{"formula": "2H-ZnSe", "xc": "PET-OMat-S (machine-learned potential)", "elastic stiffness c44 [GPa]": 22.94}
{"formula": "trigonal InGaPSb", "sg": "No. 156", "case": "cell parameters taken from InGaAsSb", "xc": "PET-OMAD-S (machine-learned potential)", "elastic stiffness c44 [GPa]": 22.93}
{"formula": "Sr2GaNbO6", "sg": "P4/mmm", "xc": "SevenNet-l3i5 (machine-learned potential)", "elastic stiffness c44 [GPa]": 79.33}
{"formula": "rhombohedral Mg₂CdZn₅O₈", "sg": "No. 160", "xc": "SevenNet-0 (machine-learned potential)", "elastic stiffness c44 [GPa]": 27.89, "Hill-averaged Poisson ratio": 0.367, "aggregate compressional wave velocity VP [km s⁻¹]": 5.763, "polycrystalline transverse sound velocity [km s⁻¹]": 2.644, "θD from the mean sound velocity [K]": 378.2}
{"formula": "rhombohedral Sr₁₀As₅ClBr₄", "sg": "No. 166", "xc": "PET-OMat-S (machine-learned potential)", "elastic stiffness c44 [GPa]": 12.25}
{"formula": "trigonal Ga₃Te₂S", "sg": "No. 164", "xc": "SevenNet-l3i5 (machine-learned potential)", "elastic stiffness c44 [GPa]": 19.87, "Hill-averaged Poisson ratio": 0.347, "aggregate compressional wave velocity VP [km s⁻¹]": 3.380, "polycrystalline transverse sound velocity [km s⁻¹]": 1.637, "θD from the mean sound velocity [K]": 190.2}
{"formula": "trigonal Hg₆SeS₂Te₃", "sg": "No. 157", "xc": "Stillinger-Weber (force field)", "elastic stiffness c44 [GPa]": 15.64}
{"formula": "ScInN2", "sg": "R-3m", "xc": "PET-MAD-S 1.6 (machine-learned potential)", "elastic stiffness c44 [GPa]": 90.07}
{"formula": "tetragonal Fe₂CoNi", "sg": "No. 139", "xc": "MACE-MPA-0 (machine-learned potential)", "elastic stiffness c44 [GPa]": 109.6, "Hill-averaged Poisson ratio": 0.338, "aggregate compressional wave velocity VP [km s⁻¹]": 5.186, "polycrystalline transverse sound velocity [km s⁻¹]": 2.567, "θD from the mean sound velocity [K]": 380.1}
{"formula": "tetragonal W₇Ta", "sg": "No. 115", "xc": "PET-OMat-S (machine-learned potential)", "elastic stiffness c44 [GPa]": 86.97, "Hill-averaged Poisson ratio": 0.312, "aggregate compressional wave velocity VP [km s⁻¹]": 4.847, "polycrystalline transverse sound velocity [km s⁻¹]": 2.531, "θD from the mean sound velocity [K]": 330.1}
{"formula": "Ge", "sg": "I4/mmm", "observed": "Ge (Fd-3m): Poisson's ratio = 0.28, longitudinal speed of sound = 5400 m/s (low frequency); Ge (cubic, Fd-3m): transverse speed of sound = 3.2 km/s; Ge (diamond, Fd-3m): Vickers hardness = 780 kgf/mm², Debye temperature = 378 K (0 K)", "xc": "GFN1-xTB (tight binding)", "elastic stiffness c44 [GPa]": 29.09, "Hill-averaged Poisson ratio": 0.319, "empirical Vickers hardness estimate [GPa]": 4.111, "aggregate compressional wave velocity VP [km s⁻¹]": 4.653, "polycrystalline transverse sound velocity [km s⁻¹]": 2.400, "θD from the mean sound velocity [K]": 271.7}
{"formula": "tetragonal ZrSi₄C₅", "sg": "No. 82", "xc": "PET-MAD-S 1.6 (machine-learned potential)", "elastic stiffness c44 [GPa]": 134.9, "Hill-averaged Poisson ratio": 0.283, "aggregate compressional wave velocity VP [km s⁻¹]": 9.320, "polycrystalline transverse sound velocity [km s⁻¹]": 5.130, "θD from the mean sound velocity [K]": 757.0}
{"formula": "RbAu4Tl6", "sg": "P-6m2", "xc": "PET-OMat-S (machine-learned potential)", "elastic stiffness c44 [GPa]": 8.04, "Hill-averaged Poisson ratio": 0.412, "aggregate compressional wave velocity VP [km s⁻¹]": 1.926, "polycrystalline transverse sound velocity [km s⁻¹]": 0.746, "θD from the mean sound velocity [K]": 82.99}
{"formula": "tetragonal PbFeO₂", "sg": "No. 123", "xc": "MACE-MPA-0 (machine-learned potential)", "remark": "doubtful: it relaxed to a cell whose proportions differ from the given one's by over 8%", "elastic stiffness c44 [GPa]": 41.51, "Hill-averaged Poisson ratio": 0.304, "aggregate compressional wave velocity VP [km s⁻¹]": 4.861, "polycrystalline transverse sound velocity [km s⁻¹]": 2.577, "θD from the mean sound velocity [K]": 346.6}
{"formula": "Rh", "sg": "Fm-3m", "observed": "C44 = 184 GPa (fcc, 300 K), Poisson's ratio = 0.27, longitudinal speed of sound = 6 km/s (polycrystal), transverse speed of sound = 3470 m/s, Debye temperature = 480 K (fcc)", "xc": "PBEsol", "elastic stiffness c44 [GPa]": 212.8, "Hill-averaged Poisson ratio": 0.253, "aggregate compressional wave velocity VP [km s⁻¹]": 6.468, "polycrystalline transverse sound velocity [km s⁻¹]": 3.719, "θD from the mean sound velocity [K]": 516.3}
{"formula": "fcc Ru", "observed": "Ru (P63/mmc): longitudinal speed of sound = 6530 m/s; Ru (hcp, P63/mmc): Poisson's ratio = 0.251, transverse speed of sound = 3740 m/s, or 3.74 km/s; Ru (hexagonal, P63/mmc): Debye temperature = 600 K (approximate)", "xc": "PBE", "elastic stiffness c44 [GPa]": 250.0, "Hill-averaged Poisson ratio": 0.244, "aggregate compressional wave velocity VP [km s⁻¹]": 6.796, "polycrystalline transverse sound velocity [km s⁻¹]": 3.954, "θD from the mean sound velocity [K]": 544.4}
{"formula": "half-Heusler TaFeSb", "xc": "PBE", "elastic stiffness c44 [GPa]": 75.74, "Hill-averaged Poisson ratio": 0.283, "aggregate compressional wave velocity VP [km s⁻¹]": 5.104, "polycrystalline transverse sound velocity [km s⁻¹]": 2.810, "θD from the mean sound velocity [K]": 358.4}
{"formula": "RhCo", "sg": "P-3m1", "xc": "SevenNet-0 (machine-learned potential)", "elastic stiffness c44 [GPa]": 49.35, "Hill-averaged Poisson ratio": 0.362, "aggregate compressional wave velocity VP [km s⁻¹]": 5.362, "polycrystalline transverse sound velocity [km s⁻¹]": 2.496, "θD from the mean sound velocity [K]": 358.3}
{"formula": "CdZrO3", "sg": "R3c", "xc": "MACE-MPA-0 (machine-learned potential)", "elastic stiffness c44 [GPa]": 59.96}
{"formula": "Cd2ZnSeTe2", "sg": "P3m1", "xc": "PET-OMAD-S (machine-learned potential)", "elastic stiffness c44 [GPa]": 14.39}
{"formula": "fcc Pd", "observed": "C44 = 71.6 GPa (fcc), melting point = 1828 K (99.5% pure), Poisson's ratio = 0.39 (fcc, 298 K, annealed), longitudinal speed of sound = 4540 m/s (fcc, 293 K), transverse speed of sound = 1900 m/s (fcc), Debye temperature = 274 K (fcc)", "xc": "r2SCAN", "elastic stiffness c44 [GPa]": 63.43, "melting temperature Tm [K]": 1512, "Hill-averaged Poisson ratio": 0.395, "aggregate compressional wave velocity VP [km s⁻¹]": 4.538, "polycrystalline transverse sound velocity [km s⁻¹]": 1.890, "θD from the mean sound velocity [K]": 258.2}
{"formula": "rhombohedral Sc₂GaAlO₆", "sg": "No. 146", "xc": "SevenNet-0 (machine-learned potential)", "elastic stiffness c44 [GPa]": 76.96, "Hill-averaged Poisson ratio": 0.305, "aggregate compressional wave velocity VP [km s⁻¹]": 7.988, "polycrystalline transverse sound velocity [km s⁻¹]": 4.232, "θD from the mean sound velocity [K]": 642.2}
{"formula": "tetragonal WVO₄", "sg": "No. 119", "xc": "PET-OMat-S (machine-learned potential)", "elastic stiffness c44 [GPa]": 39.56, "Hill-averaged Poisson ratio": 0.356, "aggregate compressional wave velocity VP [km s⁻¹]": 6.028, "polycrystalline transverse sound velocity [km s⁻¹]": 2.849, "θD from the mean sound velocity [K]": 408.5}
{"formula": "face-centered cubic Pt", "observed": "C44 = 76.5 GPa (fcc), Poisson's ratio = 0.39 (298 K), longitudinal speed of sound = 3.96 km/s (298 K), transverse speed of sound = 1.67 km/s (polycrystal, 293 K), Debye temperature = 230 K (approximate value)", "xc": "PBEsol", "elastic stiffness c44 [GPa]": 78.54, "Hill-averaged Poisson ratio": 0.394, "aggregate compressional wave velocity VP [km s⁻¹]": 4.200, "polycrystalline transverse sound velocity [km s⁻¹]": 1.756, "θD from the mean sound velocity [K]": 239.9}